Co substituting for Ru in LaRu2Al2B (P4/mmm) (1 in 8) was studied in DFT-PBEsol, where its density of states N(E) averaged over approximately EF ± 0.4 eV equals 0.426 states/eV per atom. MoReS4 (Pmma, orthorhombic) was studied in PBE+D3(BJ), where its density of states N(E) averaged over approximately EF ± 0.4 eV equals 0.415 states/eV per atom. Within optB88-vdW, Sn2Si5C5 (Cm, monoclinic) is found to have a density of states N(E) averaged over approximately EF ± 0.4 eV of 0.190 states/eV per atom. Within PW91, a neutral V vacancy in VMn (Pm-3m) (32-atom cell) (remark: doubtful: the average over energy may be far from the value at the Fermi level itself, and can even change the other way) is found to have a density of states N(E) averaged over approximately EF ± 0.4 eV of 0.653 states/eV per atom. Si2CGe (Cm) was studied in DFT-PBEsol, where its density of states N(E) averaged over approximately EF ± 0.4 eV equals 0.128 states/eV per atom. Within DFT-PBEsol, HfTi3N4 (Cmmm, orthorhombic) is found to have a density of states N(E) averaged over approximately EF ± 0.4 eV of 0.402 states/eV per atom. Within DFT-PBE, a v_{Ge}^0 center in GeSiCSn (P3m1, trigonal) (36-atom cell) is found to have a density of states N(E) averaged over approximately EF ± 0.4 eV of 0.148 states/eV per atom. Experiment gives Co (P63/mmc) a plasma energy of 3.97 eV (Drude fit by eye to infrared optical constants) and a product of resistivity and mean free path of 12.2 10⁻¹⁶ Ω m² (film, by Fuchs' model, Fuchs-Sondheimer fit of resistivity against thickness). Experiment gives Co (cubic close-packed (fcc), nanocrystalline, Fm-3m) an ordered moment of 1.8 μB (film, 21.6 nm, for Co, 300 K, SQUID magnetometry). Within DFT-PBE, face-centered cubic Co is found to have a density of states N(E) averaged over approximately EF ± 0.4 eV of 1.092 states/eV per atom, a spin polarization ratio near the Fermi energy of -73.21 %, a maximum site-projected spin moment of 1.732 Bohr magnetons, a Drude plasma energy ħω_p averaged over directions of 7.558 eV and a direction-averaged resistivity scaling figure of merit (ρ0λ) of 4.586 10⁻¹⁶ Ω m².